| formula | symmetry | measured | theory | remark | result |
|---|---|---|---|---|---|
| InGa₃N₂Sb₂ | R3m | - | PET-MAD-S 1.6 (machine-learned potential) | - | elastic modulus C44 27.57 GPa; ν (Hill average) 0.358; polycrystalline longitudinal sound velocity 4.115 km/s; speed of sound (shear waves, polycrystal) 1.935 km/s; θD from elastic constants 237.0 K |
| Fe₄CoPd₂Ni | P4mm | - | EAM (force field) | doubtful: it relaxed to a cell whose proportions differ from the given one's by over 8% | elastic modulus C44 100.7 GPa; ν (Hill average) 0.375; polycrystalline longitudinal sound velocity 4.875 km/s; speed of sound (shear waves, polycrystal) 2.180 km/s; θD from elastic constants 316.6 K |
| Hf8AlGa3N4 | R-3m | - | PET-OMat-S (machine-learned potential) | - | elastic modulus C44 74.67 GPa; highest Gamma-point phonon wavenumber of the calculated cell 527.5 cm-1; Hf₂GaN–Hf₂AlN mixing energy (R3̄m endmembers as reference) 3.860 meV/atom; ν (Hill average) 0.280; polycrystalline longitudinal sound velocity 4.687 km/s; speed of sound (shear waves, polycrystal) 2.591 km/s |
| GdAgSi | P6̄2m | - | SevenNet-0 (machine-learned potential) | - | elastic modulus C44 37.87 GPa; ν (Hill average) 0.333; polycrystalline longitudinal sound velocity 4.054 km/s; speed of sound (shear waves, polycrystal) 2.030 km/s; θD from elastic constants 247.0 K |
| YScZnIn | P42/mmc | - | PET-OMat-S (machine-learned potential) | - | elastic modulus C44 55.40 GPa; ν (Hill average) 0.306; polycrystalline longitudinal sound velocity 4.211 km/s; speed of sound (shear waves, polycrystal) 2.228 km/s; θD from elastic constants 260.9 K |
| Y₂FeCo₃ | P6₃/mmc | - | SevenNet-l3i5 (machine-learned potential) | - | elastic modulus C44 14.23 GPa; ν (Hill average) 0.381; polycrystalline longitudinal sound velocity 3.909 km/s; speed of sound (shear waves, polycrystal) 1.714 km/s; θD from elastic constants 229.5 K |
| CaPtPdIn | F4̄3m | - | GGA-PBEsol | - | elastic modulus C44 46.64 GPa; ν (Hill average) 0.410 |
| AgBiOSe | P4/nmm | - | MACE-MPA-0 (machine-learned potential) | - | elastic modulus C44 13.00 GPa; ν (Hill average) 0.356; polycrystalline longitudinal sound velocity 3.403 km/s; speed of sound (shear waves, polycrystal) 1.608 km/s; θD from elastic constants 200.2 K |
| MgBeSnPbAs₄ | I4̄ | - | GGA-PBEsol | - | elastic modulus C44 34.66 GPa; highest Gamma-point phonon wavenumber of the calculated cell 494.1 cm-1; MgBeSn₂As₄–MgBePb₂As₄ mixing energy (I4̄ endmembers as reference) 5.263 meV/atom; ν (Hill average) 0.294; polycrystalline longitudinal sound velocity 4.098 km/s; speed of sound (shear waves, polycrystal) 2.212 km/s |
| CsCdAs | P4/nmm | - | PET-OMAD-S (machine-learned potential) | - | elastic modulus C44 10.20 GPa; ν (Hill average) 0.229; polycrystalline longitudinal sound velocity 2.553 km/s; speed of sound (shear waves, polycrystal) 1.513 km/s; θD from elastic constants 159.7 K |
| Mg2SeI2 | P-3m1 | - | DFT-LDA | - | elastic modulus C44 12.64 GPa; ν (Hill average) 0.261 |
| MnCo₄Ni₄ | I4/mmm | - | MEAM (force field) | - | elastic modulus C44 94.76 GPa; ν (Hill average) 0.322; polycrystalline longitudinal sound velocity 5.875 km/s; speed of sound (shear waves, polycrystal) 3.014 km/s; θD from elastic constants 449.9 K |
| Co₂Pd₃ | R3̄m | - | MEAM (force field) | - | elastic modulus C44 59.75 GPa; ν (Hill average) 0.358; polycrystalline longitudinal sound velocity 5.313 km/s; speed of sound (shear waves, polycrystal) 2.499 km/s; θD from elastic constants 352.7 K |
| Mg₂HgZnSe₄ | I4̄2m | - | r²SCAN | - | elastic modulus C44 26.58 GPa; ν (Hill average) 0.341; polycrystalline longitudinal sound velocity 3.952 km/s; speed of sound (shear waves, polycrystal) 1.940 km/s; θD from elastic constants 218.7 K |
| Cd₅Se₄Te | I4̄ | - | bond-order (force field) | - | elastic modulus C44 26.87 GPa; ν (Hill average) 0.337; polycrystalline longitudinal sound velocity 3.453 km/s; speed of sound (shear waves, polycrystal) 1.713 km/s; θD from elastic constants 186.9 K |
| Co₃PtNi₂ | P3m1 | - | EAM (force field) | - | elastic modulus C44 57.15 GPa; ν (Hill average) 0.344; polycrystalline longitudinal sound velocity 4.734 km/s; speed of sound (shear waves, polycrystal) 2.310 km/s; θD from elastic constants 340.1 K |
| TiPdZnAl | F-43m | - | GGA-PBEsol | - | elastic modulus C44 88.17 GPa; ν (Hill average) 0.373 |
| Y₅RuIr₄ | P4/mmm | - | MACE-MPA-0 (machine-learned potential) | - | elastic modulus C44 51.30 GPa; ν (Hill average) 0.343; polycrystalline longitudinal sound velocity 4.167 km/s; speed of sound (shear waves, polycrystal) 2.036 km/s; θD from elastic constants 249.8 K |
| Co3Pd4Ni | P-6m2 | - | MACE-MPA-0 (machine-learned potential) | - | elastic modulus C44 53.52 GPa; ν (Hill average) 0.333 |
| Fe₄Pd₄Ni | I4/mmm | - | PET-OMat-S (machine-learned potential) | - | elastic modulus C44 74.86 GPa; ν (Hill average) 0.355; polycrystalline longitudinal sound velocity 4.810 km/s; speed of sound (shear waves, polycrystal) 2.281 km/s; θD from elastic constants 320.8 K |
| NaSrGaF₆ | P312 | - | SevenNet-0 (machine-learned potential) | - | elastic modulus C44 33.71 GPa; ν (Hill average) 0.305 |
| Pb₄CdS₅ | I4/m | - | PET-OMat-S (machine-learned potential) | - | elastic modulus C44 15.80 GPa; ν (Hill average) 0.311; polycrystalline longitudinal sound velocity 3.461 km/s; speed of sound (shear waves, polycrystal) 1.813 km/s; θD from elastic constants 203.9 K |
| PdZn₅ | P6̄2m | - | PET-OMAD-S (machine-learned potential) | - | elastic modulus C44 38.44 GPa; ν (Hill average) 0.335; polycrystalline longitudinal sound velocity 4.297 km/s; speed of sound (shear waves, polycrystal) 2.139 km/s; θD from elastic constants 298.9 K |
| PtAg₈ | I4/mmm | - | EAM (force field) | - | elastic modulus C44 54.24 GPa; ν (Hill average) 0.350; polycrystalline longitudinal sound velocity 3.569 km/s; speed of sound (shear waves, polycrystal) 1.716 km/s; θD from elastic constants 225.3 K |
| PbS | P63/mmc | PbS (Fm-3m): longitudinal speed of sound 3.649 km/s (295 K, Voigt-Reuss-Hill average of measured elastic constants), transverse speed of sound 1900 m/s, or 1.9 km/s (300 K, ultrasonic pulse-echo); PbS (cubic, Fm-3m): Poisson's ratio 0.27 (polycrystal, 293 K), Debye temperature 227 K (single crystal) | MACE-MPA-0 (machine-learned potential) | - | elastic modulus C44 27.90 GPa; ν (Hill average) 0.303; polycrystalline longitudinal sound velocity 3.257 km/s; speed of sound (shear waves, polycrystal) 1.730 km/s; θD from elastic constants 190.5 K |
| Co₃Ni₂Ag | P6̄m2 | - | PET-OMat-S (machine-learned potential) | - | elastic modulus C44 47.71 GPa; ν (Hill average) 0.325; polycrystalline longitudinal sound velocity 5.255 km/s; speed of sound (shear waves, polycrystal) 2.677 km/s; θD from elastic constants 389.6 K |
| RbKZn2P2 | P-3m1 | - | MACE-MPA-0+D3(BJ) (machine-learned potential) | - | elastic modulus C44 16.30 GPa; ν (Hill average) 0.245; polycrystalline longitudinal sound velocity 4.447 km/s; speed of sound (shear waves, polycrystal) 2.583 km/s; θD from elastic constants 291.5 K |
| Na₃NbSe₄ | I4̄3m | - | GGA-PBEsol | - | elastic modulus C44 0.33 GPa; ν (Hill average) 0.432 |
| PbAl₂ZrO₆ | P3̄m1 | - | MACE-MPA-0 (machine-learned potential) | - | elastic modulus C44 84.90 GPa; ν (Hill average) 0.336; polycrystalline longitudinal sound velocity 5.808 km/s; speed of sound (shear waves, polycrystal) 2.889 km/s; θD from elastic constants 416.1 K |
| V₄N₂PAs | P6̄m2 | - | PET-OMat-S (machine-learned potential) | - | elastic modulus C44 124.0 GPa; ν (Hill average) 0.318; polycrystalline longitudinal sound velocity 7.103 km/s; speed of sound (shear waves, polycrystal) 3.666 km/s; θD from elastic constants 541.8 K |
| Mg2RuGa | P63/mmc | - | PET-OMAD-S (machine-learned potential) | - | elastic modulus C44 42.34 GPa; ν (Hill average) 0.312; polycrystalline longitudinal sound velocity 5.155 km/s; speed of sound (shear waves, polycrystal) 2.692 km/s; θD from elastic constants 346.9 K |
| CuFeSb | P4/nmm | - | PET-OMat-S (machine-learned potential) | - | elastic modulus C44 47.38 GPa; ν (Hill average) 0.298; polycrystalline longitudinal sound velocity 4.233 km/s; speed of sound (shear waves, polycrystal) 2.271 km/s; θD from elastic constants 299.7 K |